According to HSE06 with spin-orbit coupling where it matters, over all directions, HfSe2S [P21/m] (carriers: electrons) has a conduction-band effective mass of 0.28 m_e.
At the HSE06 with spin-orbit coupling where it matters, over all directions level, hexagonal TiZnO3 (carriers: electrons) shows a conduction-band effective mass of 3.05 m_e.
At the HSE06 with spin-orbit coupling where it matters level, InNaGeO4 [Pnma] (carriers: electrons) shows a conduction-band effective mass of 0.33 m_e.
At the HSE06 with spin-orbit coupling where it matters, over all directions level, Zn2CuLuTe4 [R3m] shows a conduction-band effective mass of 0.47 m_e.
At the HSE06 with spin-orbit coupling where it matters, over all directions level, AlSi2C2N [P3m1] shows a conduction-band effective mass of 0.35 m_e.
At the HSE06 with spin-orbit coupling where it matters, over all directions level, HgGeS [Pmn21] (carriers: electrons) shows a conduction-band effective mass of 0.06 m_e.
At the r²SCAN, without spin-orbit coupling, over all directions level, PbSr3O4 [I-43m] shows a conduction-band effective mass of 0.68 m_e.
At the HSE06 with spin-orbit coupling where it matters level, NaSmGeO4 [Pnma] (remark: without spin-orbit coupling) shows a conduction-band effective mass of 0.45 m_e.
According to HSE06 with spin-orbit coupling where it matters, over all directions, ordered Mg0.25Cd0.25Zn0.5Te [I-42m] (carriers: both) has a conduction-band effective mass of 0.14 m_e.
At the r²SCAN, without spin-orbit coupling, over all directions level, Cd3ZnS4 [I-42m] shows a conduction-band effective mass of 0.17 m_e.
According to HSE06 with spin-orbit coupling where it matters, over all directions, SiP [P-62c] (carriers: electrons) has a conduction-band effective mass of 0.41 m_e.
At the r²SCAN, without spin-orbit coupling, over all directions level, Ag2LiPO4 [Pmn21] shows a conduction-band effective mass of 0.50 m_e.
At the HSE06 with spin-orbit coupling where it matters, over all directions level, GaInZnO4 [Imma] (carriers: electrons) shows a conduction-band effective mass of 0.26 m_e. Experiment gives GaInZnO4 (amorphous) an electron mass of 0.34 m_e.
At the HSE06 with spin-orbit coupling where it matters level, AgCsTe [P63/mmc] (carriers: both) shows a conduction-band effective mass of 0.14 m_e.
According to r²SCAN, without spin-orbit coupling, over all directions, Zn2Ag2SiO5 [C2] has a conduction-band effective mass of 0.30 m_e.
According to r²SCAN, without spin-orbit coupling, over all directions, Ca2OCl2 [P21/c] has a conduction-band effective mass of 0.46 m_e.
According to HSE06 with spin-orbit coupling where it matters, over all directions, TiCa2S4 [Pbam] (carriers: electrons) has a conduction-band effective mass of 0.96 m_e.
At the HSE06 with spin-orbit coupling where it matters level, CaGa2O4 [Fd-3m] shows a conduction-band effective mass of 0.33 m_e.
According to r²SCAN+rVV10, without spin-orbit coupling, over all directions, InZn2OF5 [Pmn21] has a conduction-band effective mass of 0.40 m_e.
According to HSE06 with spin-orbit coupling where it matters, over all directions, PdZn2O3 [Immm] (carriers: electrons) has a conduction-band effective mass of 0.45 m_e.
At the r²SCAN+U, without spin-orbit coupling, over all directions level, Tl2NiMnO6 [R3] shows a conduction-band effective mass of 0.34 m_e.
At the HSE06 with spin-orbit coupling where it matters level, PbCaSe2 [I41/amd] shows a conduction-band effective mass of 0.23 m_e.
At the HSE06 with spin-orbit coupling where it matters, over all directions level, MoSe2 [P-6m2] (carriers: electrons) shows a conduction-band effective mass of 0.69 m_e. Measurements on MoSe2 (1H monolayer, P63/mmc) find an electron mass of 0.8 m_e (monolayer, temperature dependence of Shubnikov-de Haas oscillation amplitude).
According to HSE06 with spin-orbit coupling where it matters, over all directions, Ag8SF6 [R-3] has a conduction-band effective mass of 0.41 m_e.